optB88-vdW predicts that InRb<sub>2</sub>S<sub>4</sub>Sc (space group P-3m1) has an enthalpy of formation of -1.61 eV/atom. TM predicts that Sc4HfRu (space group P4/mmm) has an enthalpy of formation of -0.17 eV/atom. vdW-DF-cx predicts that RbPbIrH6 (space group F-43m) has an enthalpy of formation of -0.20 eV/atom. PET-OMat-S (machine-learned potential) predicts that SnSiC2 (space group Cm) has an enthalpy of formation of 0.60 eV/atom. PET-MAD-S 1.6 (machine-learned potential) predicts that YAu2Mg2 (space group I4/mmm) has an enthalpy of formation of -0.67 eV/atom. DFT (r2SCAN) gives AlCa<sub>2</sub>GaO<sub>10</sub>Sb<sub>2</sub> (space group C2) an enthalpy of formation of -2.46 eV/atom. DFT (LDA) predicts that In<sub>8</sub>N<sub>5</sub>P<sub>3</sub> (space group P3m1) (remark: doubtful: it includes the strain energy of another functional's geometry) has an enthalpy of formation of -0.05 eV/atom. DFT-PBEsol predicts that Fe<sub>3</sub>SiTi<sub>2</sub> (space group P-3m1) has an enthalpy of formation of -0.69 eV/atom. As measured, Fe3SiTi2 (alloy, P63/mmc) has a formation enthalpy of -335.4 kJ/mol, or -0.5794 eV/atom (isoperibolic calorimetry). hybrid DFT (HSE06) predicts that Br<sub>6</sub>CaRbSb (space group P312) has an enthalpy of formation of -1.53 eV/atom. optPBE-vdW predicts that GaIn<sub>3</sub>P<sub>2</sub>Sb<sub>2</sub> (space group Pmm2) has an enthalpy of formation of -0.13 eV/atom. DFT-PBEsol gives AsCs<sub>2</sub>F<sub>6</sub>Rb (space group Fm-3m) an enthalpy of formation of -2.53 eV/atom. r2SCAN+D3(BJ)-ATM predicts that Al<sub>3</sub>BiIn<sub>4</sub>P<sub>6</sub> (space group Cm) (remark: doubtful: it includes the strain energy of another functional's geometry) has an enthalpy of formation of -0.41 eV/atom. DFT (LDA) predicts that ScNbO<sub>4</sub> (scandium orthoniobate) (space group C2/m) (remark: doubtful: it includes the strain energy of another functional's geometry) has an enthalpy of formation of -3.36 eV/atom. MACE-MPA-0 (machine-learned potential) gives TaNiCo4 (space group F-43m) an enthalpy of formation of -0.10 eV/atom. PET-OMat-S (machine-learned potential) predicts that YZr<sub>3</sub> (space group P-6m2) has an enthalpy of formation of 0.06 eV/atom. PET-OMat-S (machine-learned potential) predicts that AlIn<sub>2</sub>P<sub>3</sub> (space group C222<sub>1</sub>) has an enthalpy of formation of -0.36 eV/atom. hybrid DFT (HSE06) predicts that tetragonal scheelite bismuth vanadium tetraoxide has an enthalpy of formation of -1.95 eV/atom. DFT-PBEsol predicts that Sr<sub>3</sub>SiO<sub>5</sub> (strontium oxyorthosilicate) (space group P-43m) (remark: doubtful: two programs disagree under PBEsol) has an enthalpy of formation of -2.99 eV/atom. LAK gives Hf<sub>2</sub>N<sub>4</sub>TiZr (space group Pmm2) (remark: doubtful: it includes the strain energy of another functional's geometry) an enthalpy of formation of -1.80 eV/atom. PET-OMat-S (machine-learned potential) predicts that Co<sub>6</sub>In<sub>2</sub>Sc<sub>3</sub>Zn (space group C2/m) has an enthalpy of formation of -0.19 eV/atom. r2SCAN+SOC predicts that Al<sub>3</sub>In<sub>2</sub>P<sub>2</sub>Sb<sub>3</sub> (space group R3m) has an enthalpy of formation of -0.30 eV/atom. DFT-PBEsol gives MoNiPt<sub>2</sub> (space group P4/mmm) an enthalpy of formation of -0.09 eV/atom. PBEsol+D3(BJ) predicts that Ag<sub>2</sub>CdSnTe<sub>4</sub> (space group I-42m) has an enthalpy of formation of -0.06 eV/atom. r2SCAN+D3(BJ) gives Ga<sub>2</sub>In<sub>2</sub>N<sub>5</sub>Sc (space group R3m) an enthalpy of formation of -0.63 eV/atom. AM05 gives ordered Cd<sub>0.2</sub>Zn<sub>0.8</sub>Te (space group I-4m2) (remark: doubtful: it includes the strain energy of another functional's geometry) an enthalpy of formation of -0.41 eV/atom. DFT-PBEsol predicts that FTeY (space group Cmcm) has an enthalpy of formation of -2.61 eV/atom. PET-OMat-S (machine-learned potential) gives AgCdCuS<sub>2</sub>SiTe<sub>2</sub> (space group C2) an enthalpy of formation of -0.29 eV/atom. SevenNet-0 (machine-learned potential) gives AlMn<sub>2</sub>V (space group Fm-3m) an enthalpy of formation of -0.32 eV/atom. hybrid DFT (HSE06) gives CuRuZn<sub>2</sub> (space group Fm-3m) an enthalpy of formation of -0.06 eV/atom. DFT (LDA) gives BaAsPN4 (space group Cc) (remark: doubtful: it includes the strain energy of another functional's geometry) an enthalpy of formation of -0.64 eV/atom. r2SCAN+SOC predicts that AcInTe<sub>2</sub> (space group P2<sub>1</sub>/m) has an enthalpy of formation of -1.31 eV/atom. DFT (LDA) gives Cd2OSe (space group Pnma) (remark: doubtful: it includes the strain energy of another functional's geometry) an enthalpy of formation of -0.79 eV/atom.